Within the Hubbard-I limit (on PBEsol, with multiplets scaled to measurement), Sm₂Co₂Ga [Immm, orthorhombic] is found to have a valence state of the f-block ion (Hubbard-I limit) of 3 and an energy cost of promoting an electron from the occupied bands into the f states within Hubbard-I of 1.42 eV.